- Mg2Ge4Te2SSe3 (space group Cm, no. 8): DFT-PBEsol enthalpy of formation -0.47 eV/atom
- Nb3Mn2Pd (space group P4/mmm, no. 123): HISS density of states within about 0.4 eV of the Fermi energy 0.416 states/eV per atom
- Au4Ag2ZnCd (space group I4/mmm), +1% uniaxial strain along [110]: DFT-PBEsol volume per atom 16.8 Å3/atom
- Zn7S3Te4 (space group Imm2, no. 44), shear strain of +4.5% between the [001] and [100] directions: PET-OMat-S (machine-learned potential) lowest q = 0 optical phonon frequency ν_opt (minus sign if imaginary) 36.05 1/cm
- In3AlP3As (space group Amm2, no. 38): DSH theoretical minimum direct band gap 1.794 eV
- IrSF (space group P3m1): PBEsol+D3(BJ)-ATM+SOC lowest q = 0 optical phonon frequency ν_opt (minus sign if imaginary) 232.2 1/cm
- CrB-type YGe (space group Cmcm), +0.8% biaxial strain in the (001) plane: HSEsol density of states within about 0.2 eV of the Fermi energy 0.380 states/eV per atom, mean carrier speed at the Fermi energy 5.849 10⁵ m/s, total energy per atom referenced to zero strain 1.897 meV/atom, ⟨σ∥⟩ (tension positive) 1.577 GPa
- zinc-blende BAs, -3% axial strain in the [001] direction: HISS (remark: without LO-TO splitting) top zone-centre optical mode 755 1/cm [experiment: unstrained BAs (zinc blende, F-43m): highest zone-centre phonon = 698 cm⁻¹ (single crystal, 294 K, Raman spectroscopy)]
- RbMgH2F (space group P4/mmm, no. 123): WC C13 24.40 GPa, C33 104.2 GPa, C44 40.73 GPa, VRH Poisson's ratio 0.174, longitudinal sound velocity vl (polycrystalline) 5.331 km/s, S-wave velocity of the polycrystalline material 3.349 km/s
- In3GaAsBi3 (space group R3m, no. 160): HISS theoretical bandgap 0.00 eV
- Cd4Zn2Al (space group I4/mmm), on the lattice of Au4Zn2Al: mBEEF density of states within about 0.2 eV of the Fermi energy 0.300 states/eV per atom
- Y3AlO (space group Pm-3m): DFT-r2SCAN compression modulus 89 GPa
- MgCdSi2Sb2As2 (space group C2, no. 5): mBEEF enthalpy of formation -0.14 eV/atom
- Y3ZnGa3Ge2 (space group P-62m, no. 189): HSE12 theoretical bandgap 0.00 eV
- SrNb2Cu2 (space group I4/mmm, no. 139), lattice fixed to that of SrNb2Ir2: HISS theoretical bandgap 0.00 eV
- AgNi2Cu3 (space group P6/mmm, no. 191): WC density of states within about 0.2 eV of the Fermi energy 0.685 states/eV per atom
- ScSeF (space group C2/m, no. 12): r2SCAN+D3(BJ) harmonic mean of the directional hole effective masses 0.724 m_e
- Cu2HgSiSe4 (space group I-42m, no. 121): DFT-HSE06 lowest q = 0 optical phonon frequency ν_opt (minus sign if imaginary) 38.08 1/cm
- Co2Fe (space group C2/c, no. 15), [010] axis strained by +2.4%, remaining dimensions unchanged: DFT-PBEsol (remark: without LO-TO splitting) top zone-centre optical mode 299 1/cm
- ZnCdSi2As4 (space group I-4, no. 82): DFT-PBEsol (remark: doubtful) one-third of the trace of the high-frequency dielectric tensor 13.73, lattice thermal conductivity at 300 K, averaged over x, y and z 9.723 W/m·K, lattice thermal conductivity κ⊥ (normal to c) at 300 K 10.07 W/m·K, lattice thermal conductivity κL along c at 300 K 9.021 W/m·K, directionally averaged lattice thermal conductivity at 300 K without isotope scattering 9.954 W/m·K, n_avg (long-wavelength limit, mean over directions) 3.706
- Mn3Pt (space group Pm-3m): DFT-HSE06 density of states within about 0.2 eV of the Fermi energy 0.218 states/eV per atom, spin polarization near EF -6.29 %, largest atomic spin magnetic moment 3.806 μ_B [experiment: ordered moment = 3 μB (for Mn, give or take 0.3, at 77 K, by neutron diffraction, on a powder)]
- Sb3AlSe2S2Te2 (space group Cm, no. 8): PET-OMat-S+D3(BJ) (machine-learned potential) volume per atom 26.5 Å3/atom
- Fe2Co (space group I4/mmm, no. 139), 12 GPa: PBEsol+SOC density of states within about 0.2 eV of the Fermi energy 0.570 states/eV per atom, largest atomic spin magnetic moment 2.562 μ_B, largest orbital moment magnitude on any atom 0.064 μ_B
- HfRuRhGa (space group F-43m, no. 216), (001) biaxial strain, ε = +3%: DFT-r2SCAN density of states within about 0.2 eV of the Fermi energy 0.124 states/eV per atom, total energy per atom referenced to zero strain 31.39 meV/atom, ⟨σ∥⟩ (tension positive) 10.73 GPa